Computed values

## monoclinic PbTiO4 (space group P2/c)
r2SCAN+rVV10 results
cell volume per atom: 11.7 Å3/atom

## NiPaTe (space group P4/nmm)
r2SCAN results
cell volume per atom: 24.7 Å3/atom

## tetragonal PrFe2Si2 (space group I4/mmm)
r2SCAN results
cell volume per atom: 16.8 Å3/atom
observed: volume 16.21 Å³/atom (diffraction)

## rhombohedral NaScTe2 (space group R-3m)
r2SCAN+rVV10 results
cell volume per atom: 28.4 Å3/atom

## RbSnTeCl (space group Pmm2)
HSE06 results
cell volume per atom: 35.5 Å3/atom

## cubic PrHoAl4 (space group F-43m)
r2SCAN results
cell volume per atom: 20.8 Å3/atom

## monoclinic NaBaBO3 (space group C2/m)
r2SCAN results
cell volume per atom: 13.5 Å3/atom
observed: volume 13.52 Å³/atom (296 K, diffraction)

## orthorhombic CsBa4Pt4Au (space group Cmc21), non-spin-polarized
PBE results
cell volume per atom: 33.0 Å3/atom

## YSnF7 (space group P21/c)
r2SCAN results
cell volume per atom: 14.5 Å3/atom
observed: YSnF7 (P21): volume 14.43 Å³/atom (293 K, diffraction)

## tetragonal KLaRuSi (space group P4/nmm)
r2SCAN+rVV10 results
cell volume per atom: 33.5 Å3/atom

## LiGaO2 (space group I41/amd)
r2SCAN results
cell volume per atom: 8.7 Å3/atom
observed: LiGaO2 (Pna21): volume 10.75 Å³/atom (diffraction)

## monoclinic ZnS (zinc(II) sulfide) (space group C2/m)
r2SCAN results
cell volume per atom: 20.0 Å3/atom
observed: ZnS (4-layer polytype, P63mc): volume 19.81 Å³/atom (diffraction)

## ScNi3 (space group Pmmn)
r2SCAN results
cell volume per atom: 12.8 Å3/atom

## CsCu5Se3 (space group Pmma)
r2SCAN results
cell volume per atom: 20.6 Å3/atom
observed: volume 20.49 Å³/atom (300 K, diffraction)

## tetragonal double perovskite Sr2GaSbO6
rev-vdW-DF2 results
cell volume per atom: 12.4 Å3/atom

## tetragonal Ca5HO4 (space group I4/m)
r2SCAN+rVV10 results
cell volume per atom: 13.9 Å3/atom

## RbAuCl3 (space group C2/m)
HSE06 results
cell volume per atom: 32.8 Å3/atom

## monoclinic LaLuSe2S (space group P21/m)
r2SCAN results
cell volume per atom: 26.1 Å3/atom

## rhombohedral NaLuS2 (sodium lutetium sulfide) (space group R-3m)
r2SCAN results
cell volume per atom: 21.6 Å3/atom
observed: volume 21.49 Å³/atom (293 K, diffraction)

## ZrAlSb (space group P4/nmm)
r2SCAN results
cell volume per atom: 22.1 Å3/atom

## PaAl4 (space group Cmmm)
r2SCAN results
cell volume per atom: 18.6 Å3/atom

## cubic NbN (niobium(III) nitride) (space group Fm-3m)
r2SCAN results
cell volume per atom: 10.7 Å3/atom
observed: volume 10.50 Å³/atom (diffraction)

## Sr2PCl (space group I41/amd)
r2SCAN+rVV10 results
cell volume per atom: 29.1 Å3/atom

## L10 PtZn
PBE results
cell volume per atom: 14.6 Å3/atom
observed: volume 14.40 Å³/atom (diffraction)